Calculations on cubic sodium lithium iron hydride Na2LiFeH6 (space group Fm-3m, no. 225) with v2-sregTM yield a N(E) within ~0.2 eV of EF of 0.697 states/eV per atom, a spin polarization ratio near the Fermi energy of -100 % and a maximum local spin moment of 1.082 μB.
In experiments on CoPd (alloy, Fm-3m) at ambient pressure, the saturation moment per atom is 1.165 μB (magnetic induction). Calculations on rhombohedral intermetallic CoPd (space group R-3m, no. 166) (at 3 GPa) with PBEsol yield a net spin moment of 1.07 μB/atom.
Calculations on rhombohedral C4Hf5S (space group R-3m, no. 166) with PBEsol yield a N(E) within ~0.2 eV of EF of 0.419 states/eV per atom.
With GW (G0W0 from r²SCAN), we obtain for KAlSe2 (space group I-42d) (at 6 GPa) a calculated minimum direct band gap of 4.512 eV.
Calculations on tetragonal intermetallic TaTiW2 (space group P4/mmm, no. 123) with LDA (remark: doubtful: it includes the strain energy of another functional's geometry) yield an energy relative to the ordered Fm-3m structure of 17.04 meV per atom.
With WC, we obtain for tetragonal intermetallic WCoNi2Al4 (space group P4/mmm, no. 123) a net spin moment of 0.12 μB/atom.
With HSE06, we obtain for hexagonal iron palladium sulfide FePdS2 (space group P-6m2, no. 187) (at 8 GPa) a calculated E_gap of 0.00 eV.
Calculations on orthorhombic HgSeTe2Zn2 (space group C222, no. 21) with r²SCAN yield a length of lattice vector a of 4.258 angstrom, a cell length b of 7.450 angstrom, a lattice parameter c of 9.804 angstrom, a density ρ of 7.107 g/cc and a mean NN distance of 2.651 angstrom.
In the lab, TiS (NiAs type, P63/mmc) at ambient pressure shows a = 3.3, c = 6.44 Å (X-ray diffraction). In the lab, TiS (hexagonal, P63/mmc) at ambient pressure shows a density of 4.46 g/cm³ (theoretical density). With r²SCAN, we obtain for hexagonal titanium monosulfide (TiS) (space group P63/mmc, no. 194) (at 3 GPa) a length of lattice vector a of 3.241 angstrom, a lattice parameter c of 6.390 angstrom, a density ρ of 4.566 g/cc, a mean NN distance of 2.460 angstrom and a ⟨d⟩ from the S site to its 6 NNs of 2.460 angstrom.
With r²SCAN, we obtain for triclinic Ag2CdGa2S8Zn3 (space group P1, no. 1) (+3% strain along the [010] axis, no transverse cell relaxation) a CBM effective mass of 0.18 m0.
Calculations on CaLaPd2As2 (space group P-3m1) (-1.5% biaxial strain in the (0001) plane) with PBEsol yield a calculated E_gap of 0.00 eV.
With PBEsol, we obtain for tetragonal intermetallic Ru2Ir9Co (space group P4/mmm, no. 123) (+1.2% biaxial strain parallel to (001)) a length of lattice vector a of 3.840 angstrom, a lattice parameter c of 11.27 angstrom, a density ρ of 19.89 g/cc, a mean NN distance of 2.674 angstrom, a distance from cobalt to the closest atom in its first coordination shell of 2.669 angstrom and a d_max from Co to its first coordination shell of 2.716 angstrom.